According to B3LYP, potassium triniobate in No. 63 (remark: without LO-TO splitting) has a top optical phonon of 1000 cm-1.

According to r2SCAN meta-GGA, Cs$_2$ZnSn$_3$Se$_8$ in No. 19 has a lattice constant a of 7.903 Å, a lattice constant b of 13.038 Å and a lattice constant c of 18.672 Å. Experimentally, it has a = 7.815, b = 12.653, c = 18.375 Å (293 K, diffraction, on the paper's own axes).

At the rVV10 level, Ba3ThSe7 in Imm2 shows a volume of 32.5 Å³/atom.

According to GGA-PBEsol, rutile manganous fluoride in No. 136 has a spin moment of Mn of 4.10 μB. In experiments on it, the ordered moment is 5 μB (rutile, for Mn).